According to r²SCAN+rVV10, Tl₄OF₂ in C2/m has a minimum optical phonon frequency at q = 0 of 29 cm-1, a top of the phonon spectrum at Γ with the LO–TO correction applied of 389 cm-1 and a mean polar phonon frequency of 44 cm-1.
According to r²SCAN+rVV10, from the Fermi surface, Ti₂CSb₂ in R3̄m has an average unscreened plasma frequency of 5.69 eV.
At the r²SCAN+rVV10 level, dimolybdenum trisulfide (Mo₂S₃) in P2₁/m (remark: the magnetic order is undecided) shows a magnetic moment of 0.03 Bohr magnetons per atom.
At the DFT-r2SCAN level, cobalt diphosphide (CoP₂) in P2₁/c shows a magnetic moment of 0.00 Bohr magnetons per atom.
According to PBEsol with the coupling to phonons, Zr6MoBi2 in P-62m has an electronic specific heat coefficient γ of 19.38 mJ/(mol K²).
Experimentally, CaO (Fm-3m) has a smallest direct gap of 6.88 eV (NaCl type, single crystal, 2 K, direct gap at X point) and a density of 3.25 g/cm³ (298 K). According to DFT-HSE06, quicklime (CaO) has a calculated minimum vertical gap between the valence and conduction bands of 5.73 eV, a ρ_calc of 3.37 g/cc and an E_hull (compound itself excluded from the hull) of -919 meV/atom.
According to at 0 K, r²SCAN, LaTiNbO6 in Pc has a max. clamped EO coefficient r_ij of 17.37 pm/V, a clamped (n³r)_max of 212.6 pm/V and a largest clamped electro-optic figure of merit n³r/ε with ε along the field of 4.08 pm/V.
At the r²SCAN+rVV10 level, In₅N₃ in P3m1 shows a largest plasma energy ħω_p along any direction of 4.51 eV and a plasma frequency anisotropy (ω_p,max − ω_p,min) of 3.29 eV.
According to DFT-HSE06, SnPbBaO₃ in P2₁/m has a calculated minimum vertical gap between the valence and conduction bands of 1.64 eV and a bandgap calculated with spin–orbit coupling (SOC) of 1.28 eV.
According to DFT-r2SCAN, Cu₃NiY₄Si₄ in P6₃/mmc has an atomic volume of 18.5 Å3/atom.
Measurements on TiB (Pnma) find a resistivity of 40 μΩ cm (293 K). According to DFT-PBEsol, FeB-type titanium monoboride has a resistivity ρ at 300 K of 15.1 μΩ·cm.
According to DFT-r2SCAN, Si₃B₄O₁₂ in I4̄3d has a magnetic moment of 0.00 Bohr magnetons per atom.
At the DFT-HSE06 level, CdLu₂Se₄ in Fd3̄m shows a calculated bandgap energy of 1.51 eV.
According to r²SCAN+rVV10, IrNiLa₂C₄ in Pmm2 has a magnetic moment of 0.00 Bohr magnetons per atom.
Measurements on Ni4W (I4/m) find a volume of 11.67 Å³/atom (diffraction). According to DFT-r2SCAN, Ni₄W in I4/m has an atomic volume of 11.4 Å3/atom.
According to DFT-HSE06, NaAcO2 in I41/amd has a calculated minimum vertical gap between the valence and conduction bands of 3.53 eV and a ρ_calc of 6.44 g/cc.